According to DFT-r2SCAN, Nb3RhIr2 (space group P4/mmm, tetragonal) has a first-neighbor distance r(Nb–Ir) of 2.79 Å and a first-neighbor distance r(Nb–Rh) of 2.79 Å.
Measurements on Cs2O (R-3m) find a smallest direct gap of 2.2 eV (powder, 4.2 K, optical absorption) and a band gap of 2.0 eV (approximate). According to GW (G₀W₀@r²SCAN), anti-CdCl2-type dicesium oxide (space group R-3m, rhombohedral) has a theoretical minimum vertical gap between the valence and conduction bands of 2.99 eV, a quasiparticle weight at the valence band maximum of 0.69, a QP weight at the CBM of 0.82, a theoretical band-gap energy (incl. SOC) of 2.44 eV and a theoretical smallest same-k valence-to-conduction gap with SOC of 2.97 eV.
According to DFT-r2SCAN, Hf2Fe3Pt (space group P6_3/mmc, hexagonal) has an electronic density of states at the Fermi level N(EF) of 0.34 per eV per atom.
According to r²SCAN+rVV10, C12H12AgN3O3S (space group P-1, triclinic) has a shear modulus of 5.5 GPa, a Young's modulus E of 14.7 GPa, a Poisson ratio (ν) of 0.33, a ρ of 1.98 g/cm3, an incompressibility K of 13.1 GPa and a universal anisotropy factor AU of 2.3.
At the DFT-r2SCAN level, Pd6CuSb (space group P4/mmm, tetragonal) shows a first-neighbor distance r(Pd–Cu) of 2.71 Å, a Pd–Pd nearest-neighbor distance of 2.71 Å and a first-neighbor distance r(Pd–Sb) of 2.79 Å.
According to DFT-r2SCAN, Ta5W4Cu (space group P4/mmm) has a perceptual lightness L* of 77, a redness (a*) of 3, a b* coordinate in CIELAB colour space of 2 and a C* of 3.
According to DFT-HSE06, Rb2AmP4O12 (space group I-4) has a theoretical minimum vertical gap between the valence and conduction bands of 2.05 eV.
According to DFT-r2SCAN, YBC (space group C2/m, monoclinic) has an unscreened free-carrier plasma energy ħω_p of 4.05 eV, a lowest of the three principal unscreened plasma energies of 3.33 eV, a first (lowest) plasmon energy of 13.59 eV, a −ε′/ε″ (633 nm) of 0.07, an opaque-surface solar absorptance α_sol of 57 % and a luminous transmittance of a 10 nm thick film of 53 %.
According to DFT-r2SCAN, YZr4N6 (space group Cmcm, orthorhombic) has a reflection dip wavelength λ_dip of 700 nm and a reflectivity at the dip of 11 %.
At the DFT-r2SCAN level, U2Ru3Be (space group R-3m, rhombohedral) shows a magnitude of the Be quadrupole coupling constant of 0.483 MHz and a highest zero-field quadrupole resonance frequency of the Be nuclei of 0.241 MHz.
According to DFT-r2SCAN, AgSn (space group P6_3/mmc, hexagonal) has a Vzz(Ag) of -4.33 ×10²¹ V/m², a silver electric field gradient (EFG) asymmetry parameter of 0.00, a Vzz(Sn) of 4.45 ×10²¹ V/m² and a tin electric field gradient (EFG) asymmetry parameter of 0.00.
According to DFT-r2SCAN, CuGa2GeO6 (space group P1, triclinic) has a C11 of 377 GPa, a C12 of 182 GPa, a C13 of 133 GPa, a C22 of 320 GPa, a C23 of 114 GPa and a C33 of 335 GPa.
At the DFT-HSE06 level, Ra2MoF8 (space group C2/m) shows a theoretical minimum vertical gap between the valence and conduction bands of 2.31 eV.
At the DFT-HSE06 level, C16H16BClFeO3 (space group P-1, triclinic) shows a theoretical minimum vertical gap between the valence and conduction bands of 5.02 eV and a theoretical band-gap energy (incl. SOC) of 5.01 eV.
At the r²SCAN+rVV10 level, Cs2Pm2ZrS6 (space group C2/m) (remark: 4f levels left out) shows an energy above hull (E_hull) of 25 meV per atom and a ρ of 4.10 g/cm3.
At the DFT-r2SCAN level, FrLiBeF4 (space group P2_1/c, monoclinic) shows a formation energy from the elements of -3.32 eV atom⁻¹.
At the DFT-r2SCAN level, CuCoMn4S8 (space group F-43m) shows an electronic density of states at the Fermi level N(EF) of 0.31 per eV per atom.
According to DFT-r2SCAN, Ca3InSn3 (space group C2/m, monoclinic) has a Fermi-level DOS projected onto Ca 3d orbitals (per eV per Ca atom) of 0.35, a Fermi-level DOS projected onto In 5s orbitals (per eV per In atom) of 0.12, a Fermi-level DOS projected onto In 5p orbitals (per eV per In atom) of 0.28, a Fermi-level DOS projected onto Sn 5s orbitals (per eV per Sn atom) of 0.036 and a Fermi-level DOS projected onto Sn 5p orbitals (per eV per Sn atom) of 0.32.
According to DFT-r2SCAN, W2P3 (space group C2/m) has an electronic density of states at the Fermi level N(EF) of 0.30 per eV per atom.
According to DFT-r2SCAN, Mg8PdAg2 (space group C2/m, monoclinic) has a plasma energy ħω_p of 6.21 eV, a √⟨v_F²⟩ of 9.40 ×10⁵ m/s, a ρ0 × λ of 12.7 ×10⁻¹⁶ Ω m², a smallest intraband plasma frequency of 5.43 eV, a highest plasma frequency ωp in any direction of 6.66 eV and a ρλ product along the best axis of 11.5 ×10⁻¹⁶ Ω m².
At the DFT-r2SCAN level, Ba2Ag2F7 (space group C2/m, monoclinic) shows a K/G of 3.14, a longitudinal wave speed cL of 3.51 km s⁻¹, a speed of sound (transverse waves) of 1.66 km s⁻¹, an average sound velocity of 1.87 km s⁻¹, a Debye temperature of 216 K and a minimum lattice thermal conductivity of 0.57 W/(m K).
At the r²SCAN+rVV10 level, Ba2IrN (space group P4/mmm, tetragonal) shows a formation energy from the elements of -0.61 eV atom⁻¹.
At the DFT-HSE06 level, CsBaSb (space group P4/nmm, tetragonal) shows a theoretical energy gap of 1.68 eV.
According to DFT-r2SCAN, Sr2InSn2 (space group P4/mnc, tetragonal) has a perceptual lightness L* of 76, a redness (a*) of 2, a b* coordinate in CIELAB colour space of -1 and a C* of 2.